DFT results

Formula & Symmetry & Case & experimental value & Method & Result \\
\hline
Ir1 Pt1 Si2 & Pmc2$_1$ & - & - & DFT-PBE & lattice constant a 3.573 Å; lattice constant b 6.083 Å; lattice constant c 5.490 Å; density 12.34 g/cm³; mean distance to the nearest neighbour 2.422 Å; shortest distance between two atoms 2.410 Å \\
fcc NiH & - & - & a = 3.732 Å (powder, 100 K, X-ray diffraction) & DFT-PBEsol & lattice constant a 3.670 Å; density 8.021 g/cm³; mean distance to the nearest neighbour 1.835 Å; shortest distance between two atoms 1.835 Å \\
Al4 Ni3 Pt1 & P4/mmm & Cu-on-Ni substitution (site 1 of 2), site fraction 1/12 & - & DFT-PBE & lattice constant a 2.942 Å; lattice constant c 11.88 Å; mean distance from the doped site to its 8 nearest neighbours 2.556 Å; change in volume per atom 0.630 % \\
Hf3ZrO8 & P-42m & - & - & DFT-PBEsol & lattice constant a 5.049 Å; lattice constant c 5.152 Å \\
ordered CuAl$_{0.5}$Ga$_{0.5}$O$_2$ & P-3m1 & - & - & DFT-PBE & lattice constant a 2.948 Å; lattice constant c 11.48 Å; density 5.529 g/cm³; mean distance to the nearest neighbour 1.898 Å; shortest distance between two atoms 1.871 Å \\
LaCrO3 & R-3c & Co substituting for Cr, 1 in 6 & - & DFT-PBE & lattice constant a 5.546 Å; lattice constant c 13.26 Å; mean distance from the doped site to its 6 nearest neighbours 1.956 Å; change in volume per atom -0.891 % \\
PbSO3 & P21/m & - & a = 4.542, b = 5.333, c = 6.413 Å (single crystal, X-ray diffraction, on the paper's own axes), density 6.37 g/cm³ (scotlandite) & DFT-PBEsol & lattice constant a 4.474 Å; lattice constant b 5.319 Å; lattice constant c 6.316 Å; density 6.600 g/cm³; mean distance to the nearest neighbour 1.748 Å; β of the conventional cell 105.9 ° \\
CuAu-ordered InGaSb2 & P-4m2 & - & - & DFT-PBEsol & lattice constant a 4.468 Å; lattice constant c 6.326 Å \\